Calculated properties

* Zn2InAl3O8 (space group R-3m): r2SCANh theoretical minimum direct band gap 4.503 eV
* Ba₂TiSnO₆ (space group Amm2, #38), [100] axis strained uniaxially by +1.6%: PBEsol (remark: doubtful) hole effective mass m_h* harmonically averaged over directions 1.115 mₑ
* CdZnC₄N₄S₄ (space group I-4, #82): HSE06@PBE theoretical band gap 4.78 eV
* Cs₂CoSe₂ (space group Ibam, #72), (100)-plane biaxial strain: +1.6%: HSE06 (remark: not the ground state) max. atomic spin moment m_s 2.418 μ_B
* Mg4Cd4S5Se3 (space group R3m): PET-OMat-S (machine-learned potential) (remark: without LO-TO splitting) highest Γ-point phonon frequency 363 1/cm
* Cd2Hg2ZnTe5 (space group R3m): PBE theoretical band gap 0.00 eV
* AlInO₃ (space group R-3, #148): r²SCAN volume 10.5 Å3/atom
* GeCo (space group Pm-3m, #221), NM calculation: PBEsol (remark: doubtful: it includes the strain energy of another functional's geometry) energy relative to the ferromagnetically initialized state 28.83 meV per Co atom
* BiSb3SeTe5 (space group Cm), -2% biaxial strain in the (001) plane: PBEsol+D3 theoretical minimum direct band gap 0.259 eV
* Ni₇Zn₅C₃ (space group Pmma, #51): PBE formation energy 0.10 eV per atom
* lead zirconium oxide (PbZrO₃) (space group P4mm, #99), (100)-plane biaxial strain: +3.6%: PBEsol theoretical minimum direct band gap 2.657 eV
* PdSeS (space group Pca2₁, #29), under biaxial strain of +2% in the (001) plane, other dimensions fixed: rev-vdW-DF2 (remark: doubtful) DOS within ~0.4 eV of E_F 0.233 states/eV per atom
* Zr₃SiO₈ (space group P-43m, #215), [110] axis strained uniaxially by +3.6%: PBEsol (remark: doubtful) hole effective mass m_h* harmonically averaged over directions 2.649 mₑ
* Ta₂O₄Te (space group C2/m, #12), P = 6 GPa: MS2 theoretical band gap 0.00 eV
* titania-II, under biaxial strain of -1.5% in the (001) plane, other dimensions fixed: GFN1-xTB (tight binding) theoretical minimum direct band gap 1.997 eV; vs expt.: unstrained TiO2 (anatase, I41/amd): smallest direct gap = 3.5 eV
* SnWO₅ (space group Pm, #6), [001] axis strained uniaxially by +3.6%: r²SCAN hole effective mass m_h* harmonically averaged over directions 2.232 mₑ
* cubic barium tin oxide (space group Pm-3m, #221): rigid-ion Morse (force field) volume 14.0 Å3/atom; vs expt.: volume = 13.87 Å³/atom (diffraction)
* WSeTe (space group P-6m2, #187), (0001)-plane biaxial strain: +1.5%: PBE+D3(BJ) (0001) out-of-plane strain -0.599 %
* magnesium silicon nitride (MgSiN₂) (space group R-3m, #166): SevenNet-0+D3(BJ) (machine-learned potential) formation energy -1.15 eV per atom
* NbWAl₁₀ (space group P312, #149): MACE-MPA-0 (machine-learned potential) c44 80.03 GPa
* PtMoSe3Te, sheet: r²SCAN (remark: doubtful) electron affinity χ 5.30 eV
* VW₂Mo₃C₆ (space group P3m1, #156): MACE-MPA-0 (machine-learned potential) G_VRH 188.0 GPa, Hill Young's modulus E_H 489.1 GPa, c11 651.5 GPa, c12 255.0 GPa, c13 267.4 GPa, c33 828.5 GPa
* NiSi2 (space group Fm-3m), -1% uniaxial strain along [111]: PET-OMAD-S (machine-learned potential) volume 13.0 Å3/atom; vs expt.: unstrained NiSi2 (Fm-3m): volume = 13.17 Å³/atom (diffraction)
* SnBr2 (space group Pnma), -2.4% biaxial strain in the (001) plane: rev-vdW-DF2 cell length a 8.263 Å, b lattice parameter 4.098 Å, lattice constant c 10.79 Å, D_calc 5.065 g/cm³, average nearest-neighbor distance 2.878 Å, shortest Br–X distance (X in the first shell) 2.854 Å; vs expt.: SnBr2 (Pnma): a = 8.394, b = 4.237, c = 10.525 Å (X-ray powder diffraction, on the paper's own axes); unstrained SnBr2 (Pnma): density = 4.92 g/cm³